We ran HSE06 on a (010)-oriented ordered Sn0.5Ge0.5Te surface [Cm, #8] (film thickness 6.5 Å) and found that its theoretical smallest direct gap is 0.784 eV.
When a (001)-oriented WMo2 surface [Fmmm, #69] (film thickness 6.7 Å) is calculated with EAM (force field), the surface energy is 2.06 J/m2.
We ran LAK on In5GaN6 [P31m, #157] and found that its theoretical band gap is 0.65 eV.
We ran HSEsol on a (0001) film of Te (about 14 Å thick) and found that its work function is 4.84 eV.
We ran PET-MAD-S 1.6 (machine-learned potential) on Ca4PAsI2 [C2/m, #12] and found that its bulk modulus is 34 GPa.
We ran PBEsol on the neutral point defect V_O (next to 3 Al) in Al4SiO8 [C2/m, #12] (supercell of 26 atoms) and found that its mean outward shift of the defect site's first shell of neighbours is -0.054 Å and its largest shift of a host atom is 0.156 Å.
We ran PET-MAD-S 1.6 (machine-learned potential) on CuRh3 [Pm-3m] and found that its volume is 13.3 Å³/atom.
In the lab, AlN (F-43m) shows a smallest direct gap of 5.93 eV (film, spectroscopic ellipsometry). We ran PBE on the (110) surface of AlN [F-43m] (9.3 Å film) and found that its theoretical smallest direct gap is 2.884 eV.
When a (010)-oriented NiCu5 surface [C2/m, #12] (film thickness 11.3 Å) is calculated with PBEsol, the density of states within about 0.2 eV of the Fermi level is 0.414 states/eV per atom.
We ran PBEsol on a (001)-oriented rock-salt SnTe surface (film thickness 12.6 Å) and found that its mean distance to the nearest neighbour is 2.959 Å, its distance between the film's outermost nuclei is 9.481 Å and its shortest distance between two atoms is 2.944 Å.
We ran SevenNet-0 (machine-learned potential) on ordered Na0.5Li0.5Ta0.5Nb0.5O3 [R3, #146] and found that its bulk modulus is 97 GPa.
When a (010)-oriented TaMo5 surface [Cmmm, #65] (film thickness 20.2 Å) is calculated with MACE-MPA-0 (machine-learned potential), the surface energy is 2.93 J/m2.
We ran HSE06+D3(BJ) on GeSi2O6 [C2, #5] and found that its theoretical widest gap near the Fermi level is 6.715 eV and its theoretical gap between filled and empty levels is 6.715 eV.
When Sr2Bi2O4BrCl [Amm2] is calculated with LDA, the formation energy is -2.31 eV/atom.
When VCl3 [R-3, #148] is calculated with revPBE, the magnetic moment is 0.50 μB/atom.
We ran PBEsol on a (0001)-oriented β-Ge3N4 surface [P63/m, #176] (film thickness 6.2 Å) and found that its electron affinity is 5.03 eV.
When a (110)-oriented B2 HfCo surface [Pm-3m, #221] (film thickness 6.7 Å) is calculated with PBE (remark: doubtful), the magnetic moment is 0.00 μB/atom.
When GaP0.5As0.5 (alloy, F-43m) is measured, the smallest direct gap is 2.04 eV (polycrystal, 1e+17 carriers per cm³, 300 K, electroreflectance). When a (110)-oriented chalcopyrite GaP0.5As0.5 surface (film thickness 17.7 Å) is calculated with HSE06@PBE, the theoretical smallest direct gap is 1.936 eV.
We ran PBE on ScGaO3 [R3c] and found that its volume is 11.0 Å³/atom.
When a (11-20)-oriented ordered AlP0.75Sb0.25 surface [R3m, #160] (film thickness 6.0 Å) is calculated with PBEsol, the mean distance to the nearest neighbour is 2.381 Å, the distance between the film's outermost nuclei is 4.979 Å and the shortest distance between two atoms is 2.321 Å.
When Mn substituting for Ir in IrGa3 [P42/mnm] (12.5% Mn) is calculated with PBE, the density of states within about 0.4 eV of the Fermi level is 0.294 states/eV per atom.
We ran LDA on the neutral point defect V_In in ordered In0.5Al0.5P0.5As0.5 [Pmm2, #25] (pure-element reservoirs, 32-atom supercell) and found that its formation energy is 3.80 eV.
We ran PBEsol on YScAl4N6 [Pm, #6] and found that its density is 4.533 g/cm³, its mean distance to the nearest neighbour is 2.091 Å, its lattice constant a is 5.261 Å, its lattice constant b is 3.047 Å, its lattice constant c is 7.446 Å and its β of the conventional cell is 90.16 °.
We ran PET-OMAD-S (machine-learned potential) on SnSiGe2 [P-4m2] and found that its energy of mixing from SiGe and SnGe in the F-43m structure is 38.45 meV/atom.